crystal, case, functional, volume [Å³ per atom], experimental value
L12 Rh3Ta, uniaxial strain ε = +1.2% along [001], TM, 14, unstrained Rh3Ta (Pm-3m): volume = 14.38 Å³/atom (diffraction)